{"formula": "CdCl2", "sg": "R-3m", "xc": "r2SCAN+D3(BJ)", "cell volume per atom [Å^3/atom]": 25}
{"formula": "Nb1 O4 Sr2", "sg": "I4/mmm, No. 139", "xc": "MACE-MPA-0 (machine-learned potential)", "cell volume per atom [Å^3/atom]": 15}
{"formula": "LaCu2Si", "sg": "R-3m", "xc": "HISS", "cell volume per atom [Å^3/atom]": 19}
{"formula": "C1 Hf2 N2 Zr1", "sg": "I4/mmm, No. 139", "xc": "PET-OMAD-S (machine-learned potential)", "cell volume per atom [Å^3/atom]": 12}
{"formula": "Ni1 Sr1", "sg": "P6₃/mmc, No. 194", "xc": "HSE03", "cell volume per atom [Å^3/atom]": 25}
{"formula": "Cd5 S3 Se1 Te2 Zn1", "sg": "Cm, No. 8", "case": "-3% biaxial strain in the (010) plane", "xc": "r2SCAN+D4", "cell volume per atom [Å^3/atom]": 27}
{"formula": "Ga1 Rh7", "sg": "Fm-3m, No. 225", "xc": "GFN1-xTB (tight binding)", "cell volume per atom [Å^3/atom]": 14}
{"formula": "Sc3Zn2In", "sg": "P4/mmm", "xc": "SevenNet-0 (machine-learned potential)", "cell volume per atom [Å^3/atom]": 20}
{"formula": "Hf3 Mg1 N4", "sg": "Pm-3m, No. 221", "xc": "LAK", "cell volume per atom [Å^3/atom]": 11}
{"formula": "Rh3 Ru1", "sg": "Cmmm, No. 65", "xc": "optB86b-vdW", "cell volume per atom [Å^3/atom]": 14}
{"formula": "Al1 As4 Ga2 In1", "sg": "Pmm2, No. 25", "xc": "DFT-PBEsol", "cell volume per atom [Å^3/atom]": 24}
{"formula": "Sr2Au", "sg": "Fm-3m", "xc": "N12", "cell volume per atom [Å^3/atom]": 38}
{"formula": "Ca2 F8 Si1", "sg": "C2/m, No. 12", "xc": "DFT-r2SCAN", "cell volume per atom [Å^3/atom]": 12}
{"formula": "low cristobalite (SiO₂)", "case": "+1% biaxial strain in the (110) plane", "xc": "PET-MAD-S 1.6 (machine-learned potential)", "cell volume per atom [Å^3/atom]": 15, "observed": "unstrained SiO2 (P41212): volume = 14.27 Å³/atom (296 K, diffraction)"}
{"formula": "Cu2InAlSe4", "sg": "I-42m", "xc": "PET-OMat-S (machine-learned potential)", "cell volume per atom [Å^3/atom]": 24}
{"formula": "Br6 Ca1 Cs1 La1", "sg": "P312, No. 149", "xc": "r2SCAN+SOC", "cell volume per atom [Å^3/atom]": 44}